Formula	Space group	Case	Theory	Remark	Average volume per atom [Å3/atom]	measured
La2Hf2O5Se2	I4/mmm	at 4 GPa	DFT (r2SCAN)	-	17.9	-
Cd4 S2 Se1 Te1	Pm	at 1 GPa	PBE+D3(BJ)	-	27.8	-
Al1 Ga1 Sb6 Zr10	P-31m	-	DFT (PBEsol)	-	20.6	-
ZrSe2 (zirconium diselenide)	P6_3/mmc	-	rVV10	-	26.2	-
Ge1 O6 Si2	C2	+1% biaxial strain in the (010) plane	PET-OMat-S+D3(BJ) (machine-learned potential)	-	13.2	-
Cd1 Mn1 O2	R3m	-	DFT (PBE)	not the ground state	15.1	-
hcp Au	P63/mmc	-	optB88-vdW	-	18.0	volume = 17.77 Å³/atom (diffraction)
Sc4C3	R-3m	-	DFT-LDA	-	15.2	-
Ni3 Pd2 Pt1 Si3	Amm2	+1.6% biaxial strain in the (010) plane	PET-OMAD-S (machine-learned potential)	-	12.5	-
rutile tantalum dioxide	-	-	DFT (PBE)	-	12.0	TaO2 (I41/a): volume = 11.31 Å³/atom (diffraction)
Cd3 Se1 Te3 Zn1	R3m	at 0.5 GPa	DFT (PBEsol)	-	30.8	-
AlYLu2O6	R32	-	DFT (PBEsol)	-	13.0	-
Ba3 H6 N2 Se12 Sr1	P-6	at 8 GPa	DFT (PBE)	-	19.7	-
Li2 O4 Pb1 Ti1	I-4m2	at 6 GPa	DFT (PBE)	-	12.1	-
PbSnSeTe	P4/mmm	-	DFT (PBE)	-	31.6	-
Na2NiO2	Immm	-	SevenNet-l3i5 (machine-learned potential)	-	12.8	Na2NiO2 (Cmc21): volume = 11.84 Å³/atom (diffraction)
Co1 Fe6 Pt1	P4/mmm	+2% biaxial strain in the (001) plane	PET-OMat-S (machine-learned potential)	-	12.5	-
Ga3 S1 Se2	Cm	-	PBE+D3(BJ)	-	23.5	-
Cu2 Ta1 Ti1	Fm-3m	-	EAM (force field)	-	14.5	-
ScCu2InO4	C2/m	-1.5% biaxial strain in the (010) plane	DFT (PBEsol)	-	13.0	-
Ge1 O7 Sc2 Ti1	Cmc2_1	-	DFT (PBE)	-	11.2	-
Pd2RuNiGe2	P-6m2	at 7.5 GPa	PET-OMat-S (machine-learned potential)	-	13.7	-
HfPtSe4	P2/m	-	rVV10	-	24.1	-
FeTaO4 (iron(III) tantalate)	F222	-0.8% uniaxial strain along [100]	PET-OMat-S (machine-learned potential)	-	12.8	-